Simulation summary

* LiTi2N3 in Cmcm: PET-OMAD-S (machine-learned potential) (remark: without LO-TO splitting) highest zone-center phonon frequency 795 cm⁻¹
* cubic SrTiO3 in Pm-3m, +2% biaxial strain in the (001) plane, other dimensions held: r²SCAN energy relative to the unstrained cell 12.26 meV/atom, mean in-plane stress, positive in tension 8.204 GPa
* ordered Cd0.5Zn0.5O in #26, +2% uniaxial deformation along [001]: PBE longest distance from O to its first shell of neighbours 2.247 Å, mean transverse strain -0.693 %
* Ba2ZrTiO6 in #123: rev-vdW-DF2 calculated band gap 1.79 eV [measured: Ba2ZrTiO6 (alloy, Pm-3m): band gap 3.3 eV (diffuse reflectance)]
* In4Ga3AlN8 in #6: PBE calculated smallest direct gap 0.377 eV
* CuIn4 in I4/mmm, +3% uniaxial strain along [100], other dimensions held: r²SCAN calculated band gap 0.00 eV
* Zn3O2Se in #187, at p = 5 GPa: PET-OMat-S (machine-learned potential) volume 15.0 Å³ per atom
* PbSrSn2O6 in #123: SCAN calculated smallest direct gap 3.005 eV